Computed values

Task: estimate the r2SCAN result for hexagonal CaTe (calcium telluride) (P6_3/mmc, No. 194).
Answer: volume per atom 40.0 Å3/atom
In experiments on CaTe (Fm-3m), the volume is 31.93 Å³/atom (diffraction).